| compound | space group | system | method | remark | highest Γ-point phonon frequency [cm⁻¹] | experiment |
|---|---|---|---|---|---|---|
| CsCl-type SiRu | - | keeping the AlRu lattice | PET-OMat-S (machine-learned potential) | without LO-TO splitting | 168 | - |
| BiTeCl | P6_3mc | +1.5% strain along [0001], no Poisson relaxation | MACE-MPA-0+D3(BJ) (machine-learned potential) | without LO-TO splitting | 211 | - |
| NiPtCo2Fe2 | Amm2 | - | MACE-MPA-0 (machine-learned potential) | without LO-TO splitting | 264 | - |
| WSiC2 | Cm | - | SevenNet-0 (machine-learned potential) | without LO-TO splitting | 743 | - |
| AgZr | P4/nmm | keeping the TiAg lattice | DFT-PBEsol | without LO-TO splitting | 264 | - |
| SnTiO4 | Cmmm | - | DFT (LDA) | without LO-TO splitting | 783 | - |
| Al8Fe4Th | I4/mmm | - | PET-OMat-S (machine-learned potential) | without LO-TO splitting | 349 | - |
| Ge3SSeTe | Imm2 | - | PET-OMat-S (machine-learned potential) | without LO-TO splitting | 231 | - |
| wurtzite GaSb | - | uniaxial strain ε = -1.5% along [11-20] | DFT (LDA) | without LO-TO splitting | 233 | unstrained GaSb (zinc blende, F-43m): highest zone-centre phonon = 225.6 cm⁻¹ (Raman scattering) |
| In2Li2SeS3 | C2 | - | PET-MAD-S 1.6 (machine-learned potential) | without LO-TO splitting | 370 | - |
| MnCoC2O6 | R-3 | - | PET-OMat-S (machine-learned potential) | not the ground state; without LO-TO splitting | 1377 | - |
| SnPd2Ag | F-43m | - | PET-OMAD-S (machine-learned potential) | without LO-TO splitting | 178 | - |
| LiInO2 | P63/mmc | - | DFT (LDA) | without LO-TO splitting | 934 | - |
| tetragonal HfO2 | - | uniaxial strain ε = +2% along [001] | revTPSS | without LO-TO splitting | 670 | unstrained HfO2 (P21/c): highest zone-centre phonon = 773 cm⁻¹ (Raman scattering) |
| ordered Si0.5Sn0.5 | P6_3mc | uniaxial strain ε = -1% along [1-100] | GFN1-xTB (tight binding) | without LO-TO splitting | 363 | - |
| NaSbF6 | Fm-3m | +1.6% strain along [110], no Poisson relaxation | DFT-PBEsol | without LO-TO splitting | 626 | - |